Computed values

| Crystal | Space group | Case | Functional | Remark | Result | experiment |
|---|---|---|---|---|---|---|
| stishovite (silicon dioxide) | No. 136 | (101) surface plane, 9.0 Å slab | DFT-PBEsol | - | surface energy γ 2.2 J/m2 | SiO2 (phase not stated): mean surface energy 0.307 J/m² (silica) |
| Ag6Cu | R-3 | (11-20) surface, 3.7 Å film | DFT (LDA) | doubtful: it includes the strain energy of another functional's geometry | surface energy γ 1.6 J/m2 | - |
| S₈Se₂Ta₂W₃ | No. 1 | vanadium substitutional on tantalum (site 2 of 2), 1 in every 4 substituted | rVV10 | - | ΔE_sub 0.6 eV | - |
| HgS₃SeTeZn₄ | No. 6 | - | Stillinger-Weber (force field) | - | transverse elastic wave velocity in the polycrystal 2.165 km s⁻¹; θD from the mean sound velocity 255.1 K | - |
| Cu₃NiSc₄ | No. 123 | neutral point defect V_Sc (8-fold site), pure-element reservoirs, 32-atom supercell | DFT-PBEsol | - | defect formation energy 2.6 eV | - |
| GaRhY | No. 62 | - | DFT (r2SCAN) | - | electronic density of states near the Fermi level (within about 0.4 eV) 0.574 states/eV per atom | - |
| RhSrZn(100) slab | No. 129 | 4.5 Å slab | AM05 | doubtful: it includes the strain energy of another functional's geometry | surface energy γ 1.1 J/m2 | - |
| Fr2TeS2 | Cmc21 | - | hybrid DFT (HSE06) | - | theoretical minimum direct energy gap 2.192 eV | - |
| chalcopyrite GaAlAs2 | I-42d | (110) surface, 14.0 Å film | HISS+SOC | - | conduction band minimum below the vacuum level 4.1 eV | - |
| BaGeIrSn | No. 129 | - | DFT-PBEsol | - | electronic density of states near the Fermi level (within about 0.2 eV) 0.419 states/eV per atom | - |
| Al₂CrCuIr₂Zr₂ | No. 115 | point defect In_Ir (site 2 of 2), 1 in every 8 substituted | r2SCAN+rVV10 | doubtful: it includes the strain energy of another functional's geometry | ΔE_sub 3.2 eV | - |
| V₂W | No. 227 | neutral vanadium on the tungsten site, 24 atoms per supercell | DFT-PBEsol | - | electronic density of states near the Fermi level (within about 0.4 eV) 0.600 states/eV per atom | - |
| In₃Ni₂ | No. 164 | point defect Y_In (6-fold site), Y doping level: 5.56% | rev-vdW-DF2 | - | electronic density of states near the Fermi level (within about 0.4 eV) 0.359 states/eV per atom | - |
| Ba₂GaPdRh | No. 129 | point defect Rb_Ba (10-fold site), Rb doping level: 25% | v2-sregTM | - | electronic density of states near the Fermi level (within about 0.4 eV) 0.465 states/eV per atom | - |
| Cr5Mn | Cmmm | - | PET-OMat-S (machine-learned potential) | - | formation energy from the elements 0.0 eV/atom | - |
| iron arsenide | - | (001)-oriented slab, approximately 9 Å thick | HISS | not the ground state | electronic density of states near the Fermi level (within about 0.2 eV) 0.176 states/eV per atom; spin polarisation in the vicinity of the Fermi level 75.91 %; maximum spin magnetic moment on a single atom 3.002 Bohr magnetons | - |
| Y2Cu4AlGe3 | P-4m2 | In substituting for Al, 1 in 4 | r2SCAN+SOC | - | electronic density of states near the Fermi level (within about 0.4 eV) 0.307 states/eV per atom | - |
| IrMn₂Si | No. 216 | - | DFT (LDA) | doubtful: it includes the strain energy of another functional's geometry | formation energy from the elements -0.4 eV/atom | - |
| GaLaOSe₂ | No. 29 | point defect Ge_Ga, 1 in every 8 substituted | vdW-DF2 | - | net spin magnetic moment per cell 1.003 Bohr magnetons; maximum spin magnetic moment on a single atom 0.157 Bohr magnetons | - |
| Hf₃MoRu₂ | - | (110)-oriented slab, roughly 11 Å in thickness, outermost Ru sites occupied by Ir | DFT-PBEsol | - | electronic density of states near the Fermi level (within about 0.2 eV) 0.892 states/eV per atom | - |
| PbPdYb | No. 189 | - | DFT (r2SCAN) | doubtful | unit-cell edge length a 7.897 Å | - |
| O₄SrY | No. 12 | - | hybrid DFT (HSE06) | doubtful: it relaxed to a cell whose proportions differ from the given one's by over 8% | electronic density of states near the Fermi level (within about 0.4 eV) 0.102 states/eV per atom | - |
| CoFe₈PdPt₆ | No. 2 | - | hybrid DFT (HSE06) | - | maximum spin magnetic moment on a single atom 3.574 Bohr magnetons | - |
| As₅Ga₈GePSb | No. 1 | pair arrangement: intermediate | r2SCAN+SOC | doubtful: it includes the strain energy of another functional's geometry | pair interaction energy (negative = attractive) 0.066 eV | - |
| Ca6Pt2Au | P-31m | - | OFR2 | doubtful: it includes the strain energy of another functional's geometry | formation energy from the elements -0.6 eV/atom | - |
| Ge₄Ti₆Zr(0001) slab | No. 166 | 21.1 Å slab | hybrid DFT (HSE06) | - | WF 4.6 eV | - |
| ordered PbSe₀.₇₅Te₀.₂₅ | No. 139 | neutral point defect Teᵢ, pure-element reservoirs, 32-atom supercell | DFT (LDA) | doubtful: it includes the strain energy of another functional's geometry | defect formation energy 1.3 eV | - |
| BeHg₄Te₅ | No. 82 | - | DFT (r2SCAN) | doubtful: the gap is so narrow that the bands may be inverted | hole conductivity effective mass (directional harmonic mean) 0.065 m_e | - |
| AlHf₆Mo(100) slab | No. 139 | 6.8 Å slab | HSEsol | - | electronic density of states near the Fermi level (within about 0.2 eV) 0.737 states/eV per atom | - |
| FeH₃Na(11-20) slab | No. 194 | 7.5 Å slab | hybrid DFT (HSE06) | - | theoretical bandgap energy 0.0 eV | - |
| CdHg3Te4 | R3m | (11-20) surface, 6.9 Å film | hybrid DFT (HSE06) | - | E_vac − E_VBM 5.4 eV | - |
| Ti3Ir | Immm | - | DFT-PBEsol | - | mean atomic volume 15 A^3/atom | Ti3Ir (Pm-3n): volume 15.64 Å³/atom (diffraction) |